Calculated properties

Co2Pd2Fe3 (I4mm) by HSE06 hybrid DFT -> calculated energy gap 0.0 eV
SrZn3Ga (I4mm), +1.5% biaxial strain in the (110) plane, other dimensions held by r2SCAN meta-GGA -> calculated energy gap 0.0 eV
Ba-Sr-Hg compound BaSr<sub>2</sub>Hg<sub>4</sub> (Immm), biaxially strained by -3% in the (001) plane by DFT (PBEsol) -> density of states within about 0.2 eV of the Fermi energy 0.715 states/eV per atom, strain energy 7.332 meV per atom, average of the two in-plane principal stresses (tension taken as positive) -1.276 GPa
Nb, biaxially strained by +0.8% in the (110) plane by r2SCAN meta-GGA -> V/N 18 Å³ per atom; vs measured: unstrained Nb (Im-3m): volume = 17.98 Å³/atom (diffraction)
ZrSrTeO<sub>6</sub> (P312) by DFT (PBEsol) -> bulk modulus B 92 GPa
Na<sub>6</sub>AsPS<sub>8</sub> (Pm), -2% [001] uniaxial strain by r2SCAN meta-GGA (remark: doubtful) -> electron effective mass 2.06 m₀
Mn-Fe-Pt-Ni compound MnFe<sub>4</sub>Pt<sub>3</sub>Ni<sub>4</sub> (Pmmm) by MACE-MPA-0 (machine-learned potential) (remark: without LO-TO splitting) -> highest optical phonon frequency at Γ 244 cm⁻¹
hafnium vanadium antimonide HfVSb (I4/mmm), biaxially strained by +0.5% in the (110) plane by revTPSS -> density of states within about 0.2 eV of the Fermi energy 0.550 states/eV per atom